Calculated properties

Calculations on BiVO2(SeO3)2 [P2_1/c, monoclinic] (on the r2SCAN structure) with G0W0 from HSE06 yield a theoretical least direct gap of 4.38 eV.
With GW (G0W0 from r2SCAN), we obtain for AgZnGaSe3 [Cm, monoclinic] a theoretical least direct gap of 1.46 eV, a theoretical band gap with spin-orbit coupling of 1.43 eV and a theoretical least direct gap with spin-orbit coupling of 1.44 eV.
Calculations on Ag2CuAsO4 [P1, triclinic] with GW (G0W0 from r2SCAN) yield a theoretical least direct gap of 1.49 eV, a quasiparticle weight at valence top of 0.60, a quasiparticle weight at conduction bottom of 0.64, a theoretical band gap with spin-orbit coupling of 0.85 eV and a theoretical least direct gap with spin-orbit coupling of 1.47 eV.
With GW (G0W0 from HSE06), we obtain for CuIn3Sb2Te2 [P-4m2] a theoretical least direct gap of 0.63 eV.
With evGW0, we obtain for gurimite (Ba3V2O8) (on the r2SCAN structure) a theoretical least direct gap of 6.65 eV. Experimentally, it has an optical gap of 4.0 eV (rhombohedral, fundamental absorption boundary, optical absorption).
Calculations on NbVO4 [I4_1md, tetragonal] with GW (G0W0 from r2SCAN) yield a theoretical least direct gap of 0.85 eV, a theoretical band gap with spin-orbit coupling of 0.82 eV, a quasiparticle weight at valence top of 0.57 and a quasiparticle weight at conduction bottom of 0.59.
Calculations on Ca2AgBiS4 [Fmm2, orthorhombic] with GW (G0W0 from r2SCAN) yield a theoretical least direct gap of 1.59 eV, a quasiparticle weight at valence top of 0.76, a quasiparticle weight at conduction bottom of 0.79, a theoretical band gap with spin-orbit coupling of 0.84 eV and a theoretical least direct gap with spin-orbit coupling of 0.92 eV.
With GW (G0W0 from r2SCAN), we obtain for Cu2B2SeS3 [C2, monoclinic] a theoretical least direct gap of 2.70 eV, a theoretical band gap with spin-orbit coupling of 2.69 eV and a theoretical least direct gap with spin-orbit coupling of 2.69 eV.
Calculations on enargite (Cu3AsS4) with GW (G0W0 from HSE06) yield a theoretical least direct gap of 1.15 eV, a theoretical band gap with spin-orbit coupling of 1.15 eV and a theoretical least direct gap with spin-orbit coupling of 1.15 eV. When it is measured, the smallest direct gap is 1.44 eV (optical and photocurrent spectra) and the band gap is 1.24 eV.
With G0W0 from HSE06, we obtain for orthorhombic Cu2ZnSiS4 (on the r2SCAN structure) a theoretical least direct gap of 3.12 eV. Experiment gives it a smallest direct gap of 3.39 eV (wurtz-stannite, single crystal, E perpendicular to c, extrapolated to 0 K, piezoreflectance).
With GW (G0W0 from r2SCAN), we obtain for Cs2U2O7 [C2/m, monoclinic] a theoretical least direct gap of 3.72 eV, a theoretical band gap with spin-orbit coupling of 3.19 eV and a theoretical least direct gap with spin-orbit coupling of 3.19 eV.
With HSE06, we obtain for TbVO3 [P2_1/c, monoclinic] (remark: 4f levels left out) a theoretical least direct gap of 2.79 eV.
Calculations on Cs6Cl5 [C2/m] with HSE06 yield a theoretical least direct gap of 0.90 eV.
With r2SCAN+U, we obtain for LaVO3 [P2_1/c, monoclinic] a theoretical least direct gap of 1.36 eV.
Calculations on CuNb3O8 [P2_1/c, monoclinic] (on the r2SCAN structure) with G0W0 from HSE06 yield a theoretical least direct gap of 1.75 eV. Experiment gives it a smallest direct gap of 1.45 eV (powder, optical absorption edge).
With HSE06, we obtain for CsTeF6 [R-3m, rhombohedral] a theoretical least direct gap of 1.81 eV and a theoretical band gap with spin-orbit coupling of 1.61 eV.
With GW (G0W0 from r2SCAN), we obtain for Cu2ZnIn2S5 [Cm] a theoretical least direct gap of 1.09 eV, a theoretical band gap with spin-orbit coupling of 1.09 eV and a theoretical least direct gap with spin-orbit coupling of 1.09 eV.
With HSE06, we obtain for Sr4PaN4 [C2/m] a theoretical least direct gap of 1.44 eV and a theoretical band gap with spin-orbit coupling of 1.38 eV.
With G0W0 from HSE06, we obtain for LaVO4 [P2_1/c, monoclinic] (on the r2SCAN structure) a theoretical least direct gap of 5.96 eV.
Calculations on SrPtIO6 [P312, trigonal] with HSE06 yield a theoretical least direct gap of 1.38 eV.
Calculations on CsRb2PuCl8 [P2/m, monoclinic] with r2SCAN+rVV10 yield a theoretical least direct gap of 0.77 eV.
With GW (G0W0 from r2SCAN), we obtain for AgCdInS3 [Cm, monoclinic] a theoretical least direct gap of 1.50 eV, a theoretical band gap with spin-orbit coupling of 1.49 eV and a theoretical least direct gap with spin-orbit coupling of 1.49 eV.
Calculations on 2-MnP4 [P-1] (on the r2SCAN structure) with G0W0 from PBE yield a theoretical least direct gap of 0.79 eV. In the lab, MnP4 (monoclinic 8-layer (8L), C2/c) shows a band gap of 0.28 eV (single crystal, thermal gap, twice the resistivity activation energy, resistivity vs temperature).
Calculations on La2SiO4(CO3) [P-1, triclinic] with GW (G0W0 from r2SCAN) yield a theoretical least direct gap of 7.41 eV, a theoretical band gap with spin-orbit coupling of 7.36 eV and a theoretical least direct gap with spin-orbit coupling of 7.41 eV.
Calculations on Sr2CoTaO6 [Fm-3m, cubic] with GW (G0W0 from r2SCAN) yield a theoretical least direct gap of 2.89 eV, a theoretical band gap with spin-orbit coupling of 2.86 eV and a theoretical least direct gap with spin-orbit coupling of 2.86 eV.
Calculations on Ce2O2BrCl [P4mm, tetragonal] with HSE06 yield a theoretical least direct gap of 3.29 eV.
With GW (G0W0 from HSE06), we obtain for HgZn3O4 [Pmn2_1, orthorhombic] a theoretical least direct gap of 2.09 eV, a theoretical band gap with spin-orbit coupling of 2.07 eV and a theoretical least direct gap with spin-orbit coupling of 2.07 eV.
Calculations on kesterite-type Cu2ZnGeS4 (on the r2SCAN structure) with G0W0 from HSE06 yield a theoretical least direct gap of 2.25 eV. In the lab, it shows a band gap of 2.07 eV (300 K, optical transmission).
Calculations on alpha-FeP4 (on the r2SCAN structure) with G0W0 from HSE06 yield a theoretical least direct gap of 1.91 eV. In experiments on it, the band gap is 0.32 eV (monoclinic, 300 K, thermal gap, twice the resistivity activation energy, resistivity vs temperature).
Calculations on Ce2O2IBr [P4mm, tetragonal] with HSE06 yield a theoretical least direct gap of 3.35 eV.
With G0W0 from PBE, we obtain for AgInTe2 [I-42d] (on the r2SCAN+rVV10 structure) a theoretical least direct gap of 0.81 eV. Experiment gives it a smallest direct gap of 1.12 eV (300 K, absorption).
Calculations on spinel ZnFe2O4 with r2SCANh yield a theoretical least direct gap of 2.28 eV. In experiments on it, the smallest direct gap is 2.33 eV (spinel, ceramic, optical, partially inverted spinel, diffuse reflectance).